Computed values

| formula | space group | observed | theory | atomic volume [Å³/atom] |
|---|---|---|---|---|
| dolomite-type SrB2SnO6 | R-3 | volume 11.82 Å³/atom (diffraction) | PBE | 12.2 |
| matlockite (PbFCl) | P4/nmm | volume 20.40 Å³/atom (diffraction) | PET-OMAD-S (machine-learned potential) | 19.9 |
| TiWO5 | Amm2 | - | PET-MAD-S 1.6 (machine-learned potential) | 12.9 |
| ordered Ga0.25Al0.75N | P-4m2 | - | PBEsol | 10.7 |